First-principles data

Q: What does DFT (PBEsol) give for triclinic ordered Zn<sub>0.5</sub>Cd<sub>0.5</sub>Se<sub>0.5</sub>Te<sub>0.25</sub>S<sub>0.25</sub> (space group P1) (remark: doubtful)?
A: The average ε<sub>∞</sub> is 7.863 and the mean long-wavelength refractive index is 2.804.

Task: estimate the HSE06 hybrid DFT result for tetragonal ordered MnAlSi<sub>0.25</sub>Ge<sub>0.75</sub> (space group I4mm).
Answer: N(E) within ~0.4 eV of E<sub>F</sub> 0.301 states/eV per atom, electron spin polarization in an energy window around E<sub>F</sub> -24.97 % and highest spin moment of any atom 3.767 μB

Task: estimate the MN12-SX result for wurtzite beryllium oxide (+2% biaxial strain in the (10-10) plane, other dimensions held).
Answer: calculated band gap 9.1 eV
Experimentally, unstrained BeO (wurtzite, P63mc) has a band gap of 10.6 eV.

Task: estimate the DFT (PBEsol) result for CsLuO2 (space group P63/mmc).
Answer: static relative permittivity 18

Q: What does MGGAC give for trigonal manganese nickel palladium oxide (MnNiPdO<sub>6</sub>) (space group P312)?
A: The average electron effective mass is 0.99 m_e.

Task: estimate the AM05 result for orthorhombic CdZn<sub>2</sub>S<sub>2</sub>Se (space group C222) (+1.5% biaxial strain in the (001) plane, other dimensions held).
Answer: calculated direct band gap 0.658 eV

Q: What does vdW-DF-cx give for monoclinic Pt<sub>2</sub>Cu<sub>2</sub>AsPS<sub>4</sub> (space group Cm)?
A: The cell volume per atom is 17 Å³ per atom.

Q: What does rigid-ion Morse (force field) give for Sr6ZrO8 (space group Fm-3m)?
A: The bulk modulus is 71 GPa.

Q: What does DFT (PBEsol) give for TiCo3Al2 (space group P4/mmm)?
A: The ρ is 6.554 g/cc, the avg. NN distance r<sub>NN</sub> is 2.471 Å, the unit cell dimension a is 2.897 Å, the cell length c is 8.413 Å and the average nearest-neighbor distance at the 8-coordinate Co site is 2.482 Å.

Q: What does r2SCAN meta-GGA give for Ta2W2Mo (space group C2/m)?
A: The lowest optical-branch frequency at the BZ center (negative for an imaginary mode) is 118.5 1/cm.

Q: What does HSE06 hybrid DFT give for rhombohedral In<sub>6</sub>GaP<sub>3</sub>As<sub>4</sub> (space group R3m)?
A: The cell volume per atom is 26 Å³ per atom.

Q: What does DFT-LDA give for ZrTi3S8 (space group R-3m) (at 6 GPa) (remark: doubtful)?
A: The lowest optical-branch frequency at the BZ center (negative for an imaginary mode) is 90.66 1/cm.